First-principles data

According to PBEsol+D3(BJ), Cs2RbKClF3 (Pm) (remark: doubtful) has a hole effective mass (harmonic mean over directions) of 2.140 m_0.
At the B1WC level, stishovite (SiO2) (P42/mnm) shows a calculated minimum vertical band gap of 7.318 eV. In experiments on it, the optical gap is 8.75 eV (single crystal, 290 K, optical absorption threshold).
According to DFT-LDA, LaIr (R-3m) (lattice parameters set to LaCo values) has a density of states within about 0.2 eV of the Fermi energy of 0.671 states/eV per atom and a mean Fermi speed of 3.157 10⁵ m/s.
At the MEAM (force field) level, wurtzite AlN (P63mc) (-0.8% biaxial strain in the (11-20) plane) shows an average volume per atom of 10.4 Å3/atom. Experiment gives unstrained AlN (P63mc) a volume of 10.43 Å³/atom (diffraction).
At the r2SCAN+D3(BJ)-ATM level, VZr2 (P6/mmm) shows an E_form of 0.22 eV/atom.
According to DFT (PBEsol), WRhO4 (Cmmm) has a v_t (polycrystal) of 3.357 km/s and an elastic Debye temperature θ_D of 507.4 K.
At the r2SCAN+SOC level, Hg5AuCu2 (I4/mmm) shows an E_form of 0.18 eV/atom.
At the r2SCAN meta-GGA level, V2Rh3 (Immm) (at 12 GPa) shows an average volume per atom of 13.0 Å3/atom.
At the DFT (PBEsol) level, CaCl2-type GeO2 (Pnnm) (at 4.5 GPa) shows a lowest optical phonon frequency at Γ (imaginary shown as negative) of 139.0 cm-1.
According to rVV10, Se5S3 (P1) (at 8 GPa) has a lowest optical phonon frequency at Γ (imaginary shown as negative) of 38.60 cm-1.
At the r2SCAN meta-GGA level, KAgAcScSe4 (P2/m) (remark: doubtful) shows a hole effective mass (harmonic mean over directions) of 0.448 m_0.
At the HSE06+BSE level, ScAlN2 (P-4m2) ((110) plane strained biaxially by +2%) shows a binding energy of the first direct exciton of 0.485 eV and a n(589 nm) with excitonic effects of 2.446.
At the DFT (PBEsol) level, HfV3P2 (I4mm) ((110) plane strained biaxially by -1.5%) shows a lowest optical phonon frequency at Γ (imaginary shown as negative) of 126.7 cm-1.
At the DFT (PBEsol) level, La2Rh6BC (Fm-3m) (lattice parameters set to Sm2Rh6BC values) shows a density of states within about 0.2 eV of the Fermi energy of 0.493 states/eV per atom.
According to r2SCAN meta-GGA, SrAuO2 (C2/m) has an average volume per atom of 15.8 Å3/atom.
At the rVV10 level, In2Al4Se3S3 (Cm) shows an average volume per atom of 25.7 Å3/atom.